Computed values

Task: estimate the DFT-PBE result for a 2D slab of WSTe (two monolayers in the same orientation, sulfur above tellurium) (remark: doubtful: the gap is so narrow that the bands may be crossed or inverted).
Answer: calculated band gap 0.07 eV

Task: estimate the r2SCAN+rVV10 result for SbSI (space group Pnma, no. 62).
Answer: calculated band gap 1.82 eV
Experimentally, SbSI (Pnma) has a band gap of 1.9 eV (powder, room-temperature diffuse reflectance).

Q: What does revPBE give for Al4SbAsBi2 (space group P-4m2, no. 115) (SL with (m, n) = (2, 2))?
A: The calculated band gap is 0.40 eV.

Task: estimate the DFT-HSE06 result for YScO3 (space group P63/mmc).
Answer: calculated band gap 4.91 eV
Experiment gives YScO3 (amorphous) a band gap of 6.0 eV (film).

Task: estimate the GLLB-SC result for a sheet of WSSe (two layers, parallel, Se over a hollow).
Answer: calculated band gap 1.52 eV

Task: estimate the AM05 result for ScYInGaN4 (space group R3m, no. 160) (SL with (m, n) = (1, 1)).
Answer: calculated band gap 0.93 eV

Q: What does MS2 give for SnGeSSe (space group Pm, no. 6)?
A: The calculated band gap is 0.63 eV.

Q: What does DFT-PBE give for Ta3Nb3C2N4 (space group Pmm2, no. 25) (SL with (m, n) = (1, 1))?
A: The calculated band gap is 0.00 eV.